Cd4TeSSe2 (P3m1), +1.5% biaxial strain parallel to (0001) | PET-MAD-S 1.6 (machine-learned potential) | volume 29.9 Å³ per atom
gallium aluminum arsenide Ga2AlAs3 (Imm2), +1.6% axial strain in the [010] direction | PBE+D3 | volume 23.5 Å³ per atom
β-tetrabromosilane | r²SCAN+rVV10 | directionally averaged hole effective mass (harmonic mean) 2.499 mₑ
WMoGeSi3 (P4mm), +1% biaxial strain parallel to (001) | MACE-MPA-0 (machine-learned potential) | strain energy per atom 4.724 meV/atom | mean in-plane stress σ_∥ (positive = tensile) 5.312 GPa
In2PSb (P-4m2) | LDA (remark: without LO-TO splitting) | highest Γ-point phonon frequency 287 1/cm
lutetium niobium selenide LuNbSe6, sheet | PBE (remark: doubtful) | work function φ 5.61 eV
rhenium ditelluride (ReTe2) (R3m) | LDA (remark: doubtful: it includes the strain energy of another functional's geometry) | heat of formation 0.21 eV atom⁻¹
titanium mononitride (TiN), +0.8% axial strain in the [111] direction | PBEsol | density of states within about 0.2 eV of the Fermi energy 0.408 states/eV per atom | Fermi velocity averaged over the Fermi surface 7.223 10⁵ m/s | strain energy per atom 0.731 meV/atom | axial stress under uniaxial loading (tensile positive) 3.451 GPa
rutile tungsten dioxide (P42/mnm), +2.4% biaxial strain parallel to (001) | PBE | volume 11.5 Å³ per atom; vs measured: unstrained WO2 (P21/c): volume 11.09 Å³/atom (diffraction)
ruthenium silicide RuSi2 (Fm-3m), in the unit cell of CoSi2 | PBE (remark: without LO-TO splitting) | highest Γ-point phonon frequency 380 1/cm
InBAsSb (Pm) | PBE | volume 23.4 Å³ per atom
indium(III) nitride (InN), -1% axial strain in the [0001] direction | GFN1-xTB (tight binding) (remark: without LO-TO splitting) | highest Γ-point phonon frequency 433 1/cm; vs measured: InN (F-43m): highest zone-centre phonon 457 cm⁻¹ (film, Raman scattering)